Simulation summary

Li3Nb7O19 (space group P63/m) | r2SCAN meta-GGA | atomic volume 11.6 Å³/atom
Na2AgPdBr6 (space group P1) | r²SCAN+rVV10 | atomic volume 26.4 Å³/atom
Co7W (space group Fm-3m) | r2SCAN meta-GGA | atomic volume 11.1 Å³/atom
Au5Pd (space group Cmmm) | r2SCAN meta-GGA | atomic volume 17.1 Å³/atom
SnGeSe4 (space group P-42c) | r²SCAN+rVV10 | atomic volume 28.5 Å³/atom
Sc2Rh5B2Sb (space group P4/mbm) | r2SCAN meta-GGA | atomic volume 13.9 Å³/atom
BaCu2Sn2 (space group I4/mmm) | r2SCAN meta-GGA | atomic volume 23.9 Å³/atom
Cl4Cs2Sr (space group Pbam) | r²SCAN+rVV10 | atomic volume 36.9 Å³/atom
LuRu (space group Pm-3m) | r2SCAN meta-GGA | atomic volume 18.2 Å³/atom [lab value: volume 18.45 Å³/atom (diffraction)]
Cu2NbS4Tl (space group Ama2) | r2SCAN meta-GGA | atomic volume 23.4 Å³/atom
LiTlTiO3 (space group Cmcm) | r2SCAN meta-GGA | atomic volume 13.1 Å³/atom
AlCuLa (space group C2/m) | r2SCAN meta-GGA | atomic volume 22.0 Å³/atom
AlGa2Hf3Ir2Ni (space group Amm2) | r2SCAN meta-GGA | atomic volume 16.3 Å³/atom
CoGa5Ru4 (space group P4/mmm) | r2SCAN meta-GGA | atomic volume 13.2 Å³/atom
AuCa4InN2 (space group Amm2) | r2SCAN meta-GGA | atomic volume 20.9 Å³/atom
Ag3PtSr4 (space group Pmm2) | r2SCAN meta-GGA | atomic volume 30.1 Å³/atom
AgCeS4Tb (space group Imma) | r²SCAN+rVV10 | atomic volume 25.4 Å³/atom
C8H7N5O2 (space group P-1) | r²SCAN+rVV10 | atomic volume 9.9 Å³/atom [lab value: volume 10.39 Å³/atom (173 K, diffraction)]
K3S2TaTe2 (space group Fmm2) | r²SCAN+rVV10 | atomic volume 33.9 Å³/atom
Ba2Pd2Al3 (space group C2/m) | r2SCAN meta-GGA | atomic volume 24.4 Å³/atom
Ca4PSi (space group I41/amd) | r2SCAN meta-GGA | atomic volume 28.3 Å³/atom
Ga4Pd5Y2 (space group Fmmm) | r2SCAN meta-GGA | atomic volume 18.4 Å³/atom
Ag2LiPS4 (space group I-4) | r2SCAN meta-GGA | atomic volume 20.8 Å³/atom
CdCl6KTi (space group C2/c) | r²SCAN+U+rVV10 | atomic volume 27.6 Å³/atom
B4EuOs4 (space group P42/n) | r2SCAN meta-GGA | atomic volume 12.7 Å³/atom
Pd5AlTe (space group P4/mmm) | r2SCAN meta-GGA | atomic volume 16.7 Å³/atom
Cs3Sb2Y (space group Ibam) | r²SCAN+rVV10 | atomic volume 49.3 Å³/atom
BIrMgRh2 (space group P4/mmm) | r2SCAN meta-GGA | atomic volume 13.5 Å³/atom
PdPtSb2Y2 (space group Pm) | r2SCAN meta-GGA | atomic volume 23.7 Å³/atom
BaCl2Cs2I2 (space group I4/mmm) | r²SCAN+rVV10 | atomic volume 47.9 Å³/atom
Co2GeZn2 (space group P-3m1) | r2SCAN meta-GGA | atomic volume 13.5 Å³/atom
LaY2RhPd2Sn3 (space group Amm2) | r2SCAN meta-GGA | atomic volume 22.2 Å³/atom